We ran r²SCAN on ReIr [P-6m2] and found that its volume is 14.3 Å³ per atom.

We ran HSE06 on Ba2ZnAs2 [Ibam] and found that its calculated band gap is 1.17 eV.

When CaLa2PtO6 [P2_1/c] is calculated with r²SCAN, the bulk modulus is 151 GPa.

We ran r2SCANh on ZnAlSbTe [R3m] and found that its formation energy is -0.46 eV per atom.

We ran r²SCAN on orthorhombic Y2TiO5 [Pnma] and found that its density is 4.74 g/cm³, its energy above competing phases is -20 meV/atom and its cohesive energy is 7.13 eV/atom.

When Sr2Ga2GeO7 [P2_1] is calculated with DD-r2SCANH with spin-orbit coupling, the excess of the least direct gap over the band gap by DD-r2SCANH is 0.11 eV.

When Zn4MnSe4S [Imm2] is calculated with Boltzmann equation in the hybrid HSE06, the share of the lattice thermal conductivity that is tunnelling between modes at 300 K by the Boltzmann equation in HSE06 is 1.62 % and the mean width of the phonons, as a share of their frequency, at 300 K by the Boltzmann equation in HSE06 is 1.17 %.

When CaPtAl [Pnma] is calculated with r²SCAN, the formation energy is -1.03 eV per atom.

When ordered CdSe0.5S0.5 [P3m1] is calculated with r2SCAN's bands fitted to HSE06's (with spin-orbit coupling), the band gap of the bands used, in HSE06 with spin-orbit coupling is 1.62 eV.

When hexagonal lanthanum oxysulphide is calculated with r²SCAN, the formation energy is -3.47 eV per atom. In experiments on it, the formation enthalpy is -1724 kJ/mol (powder, average of compiled experimental values).

When La3InTe2 [Immm] (temperature: 300, mass of: In, mass: 127.6) is calculated with Boltzmann equation in the hybrid HSE06, with In's mass set to 127.6 (remark: without scattering by electrons; metallic, and in good metals electrons carry most of the heat; the lattice part leaves out scattering by electrons, so may be too high), the lattice thermal conductivity along b at 300 K by the Boltzmann equation in HSE06, with one element's mass changed is 19.18 W/(m K) and the lattice thermal conductivity along c at 300 K by the Boltzmann equation in HSE06, with one element's mass changed is 11.05 W/(m K).

We ran Boltzmann equation in the hybrid HSE06 on spinel LiCrGeO4 [Imma] (temperature: 300) (remark: without scattering by spins) and found that its mean lattice thermal conductivity at 300 K by the Boltzmann equation in HSE06 is 26.95 W/(m K), its lattice thermal conductivity in its worst direction at 300 K by the Boltzmann equation in HSE06 is 23.74 W/(m K) and its ratio of the best direction's lattice thermal conductivity to the worst's at 300 K by the Boltzmann equation in HSE06 is 1.24.

When Li3SbO4 [I-43m] is calculated with r²SCAN, the bulk modulus is 103 GPa.

We ran r²SCAN on VSbO5 [Cc] and found that its electronic permittivity is 4.42, its lowest optical vibration at Γ is 50 cm⁻¹, its highest vibration at Γ, with the longitudinal shift is 1071 cm⁻¹ and its mean frequency of the polar vibrations is 175 cm⁻¹.

When the (001) surface of Y3Te2 [Pnma] is calculated with r²SCAN, the surface energy is 0.76 J/m².

We ran r²SCAN on Li2CaSiO4 [I-42m] and found that its lattice thermal conductivity along a at 300 K by the Boltzmann equation in r2SCAN is 8.98 W/(m K), its lattice thermal conductivity along b at 300 K by the Boltzmann equation in r2SCAN is 8.98 W/(m K), its lattice thermal conductivity along c at 300 K by the Boltzmann equation in r2SCAN is 5.83 W/(m K), its free path beyond which half of the heat is carried at 300 K by the Boltzmann equation in r2SCAN is 20.1 nm, its mean lattice thermal conductivity with one isotope of each element at 300 K by the Boltzmann equation in r2SCAN is 8.08 W/(m K) and its share of the heat-carrying phonons' scattering that is by four-phonon collisions at 300 K by the Boltzmann equation in r2SCAN is 11.9 %.